Task: estimate the PET-OMat-S (machine-learned potential) result for Ta3Se4 (P6_3/m, hexagonal) (remark: without LO-TO splitting).
Answer: top optical phonon 254 cm-1

Task: estimate the DFT-r2SCAN result for MnMoP2 (P6_3/mmc, hexagonal) (remark: doubtful; without LO-TO splitting).
Answer: top optical phonon 382 cm-1

Task: estimate the DFT-PBEsol result for Y2ScAlO6 (R-3, rhombohedral) (remark: without LO-TO splitting).
Answer: top optical phonon 714 cm-1

Q: What does DFT-PBEsol give for Y3Cu2Al (P4/mmm) (remark: without LO-TO splitting)?
A: The top optical phonon is 244 cm-1.

Task: estimate the SevenNet-0 (machine-learned potential) result for RuCo5Al6 (Cmmm) (remark: without LO-TO splitting).
Answer: top optical phonon 357 cm-1

Q: What does MACE-MPA-0 (machine-learned potential) give for CdSnO3 (P21/m) (remark: without LO-TO splitting)?
A: The top optical phonon is 623 cm-1.

Q: What does MACE-MPA-0 (machine-learned potential) give for Zn2AlNO2 (Cmc2_1, orthorhombic) (remark: without LO-TO splitting)?
A: The top optical phonon is 736 cm-1.

Task: estimate the MACE-MPA-0 (machine-learned potential) result for Ba2La4Sb3O2 (I4/mmm) (remark: without LO-TO splitting).
Answer: top optical phonon 228 cm-1

Q: What does DFT-PBEsol give for CaPdAlSi2 (I-4m2, tetragonal) (remark: without LO-TO splitting)?
A: The top optical phonon is 453 cm-1.

Task: estimate the PET-OMAD-S (machine-learned potential) result for Ta4Nb4Mo (I4/mmm, tetragonal) (remark: without LO-TO splitting).
Answer: top optical phonon 201 cm-1

Q: What does DFT-PBEsol give for NaAcPo2 (R-3m) (remark: without LO-TO splitting)?
A: The top optical phonon is 135 cm-1.

Q: What does PET-OMat-S (machine-learned potential) give for YZrCu2Ga2 (P-6m2, hexagonal) (remark: without LO-TO splitting)?
A: The top optical phonon is 229 cm-1.

Task: estimate the DFT-PBEsol result for FeCo2Pt3Ni2 (P4mm) (remark: without LO-TO splitting).
Answer: top optical phonon 263 cm-1

Q: What does PET-OMAD-S (machine-learned potential) give for Sn3Sb2As (I4/mmm, tetragonal) (remark: without LO-TO splitting)?
A: The top optical phonon is 139 cm-1.

Task: estimate the MACE-MPA-0 (machine-learned potential) result for Co3Ag (P-6m2) (remark: without LO-TO splitting).
Answer: top optical phonon 229 cm-1

Q: What does PET-MAD-S 1.6 (machine-learned potential) give for Sr4HgPb2 (R-3m, rhombohedral) (remark: without LO-TO splitting)?
A: The top optical phonon is 112 cm-1.

Q: What does DFT-PBEsol give for RuNi4Al5 (P4/mmm, tetragonal) (remark: without LO-TO splitting)?
A: The top optical phonon is 384 cm-1.

Task: estimate the DFT-PBEsol result for Zr5Mo (P4/mmm) (remark: without LO-TO splitting).
Answer: top optical phonon 192 cm-1

Task: estimate the DFT-PBEsol result for V5W2Cr (I4/mmm, tetragonal) (remark: without LO-TO splitting).
Answer: top optical phonon 318 cm-1

Task: estimate the DFT-PBEsol result for Pd6SnSb2 (P-62m, hexagonal) (remark: without LO-TO splitting).
Answer: top optical phonon 200 cm-1

Task: estimate the PET-OMat-S (machine-learned potential) result for CrRu5Si4 (P4/mmm) (remark: not the ground state; without LO-TO splitting).
Answer: top optical phonon 466 cm-1

Q: What does optB88-vdW give for KN3 (R-3m, rhombohedral) (remark: without LO-TO splitting)?
A: The top optical phonon is 2007 cm-1.
In the lab, KN3 (I4/mcm) shows a highest zone-centre phonon of 2002 cm⁻¹ (infrared).

Q: What does PET-MAD-S 1.6 (machine-learned potential) give for BaIrIn2 (R3m) (remark: without LO-TO splitting)?
A: The top optical phonon is 168 cm-1.

Task: estimate the PET-OMat-S (machine-learned potential) result for La4Zn3Ga (R-3m, rhombohedral) (remark: without LO-TO splitting).
Answer: top optical phonon 118 cm-1

Task: estimate the DFT-PBEsol result for Pt4AgZn5 (P4/mmm, tetragonal) (remark: without LO-TO splitting).
Answer: top optical phonon 221 cm-1

Q: What does DFT-PBEsol give for BaMg3La2 (P4/mmm, tetragonal) (remark: without LO-TO splitting)?
A: The top optical phonon is 202 cm-1.

Q: What does DFT-PBEsol give for Cd4HgS4Se (R3m, rhombohedral) (remark: without LO-TO splitting)?
A: The top optical phonon is 291 cm-1.

Q: What does MACE-MPA-0 (machine-learned potential) give for CaLaInGa (F-43m) (remark: without LO-TO splitting)?
A: The top optical phonon is 157 cm-1.

Task: estimate the MACE-MPA-0 (machine-learned potential) result for Mn3Pt2Ni5 (Pmmm, orthorhombic) (remark: doubtful: it relaxed to a cell whose proportions differ from the given one's by over 8%; without LO-TO splitting).
Answer: top optical phonon 251 cm-1

Q: What does PET-OMat-S (machine-learned potential) give for Nb2Co3Ag (Ama2) (remark: without LO-TO splitting)?
A: The top optical phonon is 327 cm-1.

Q: What does DFT-PBEsol give for ZrNi2Cu (I4/mmm, tetragonal) (remark: without LO-TO splitting)?
A: The top optical phonon is 241 cm-1.

Q: What does AM05 give for Sr4Ca3Au2 (C2/m) (remark: without LO-TO splitting)?
A: The top optical phonon is 187 cm-1.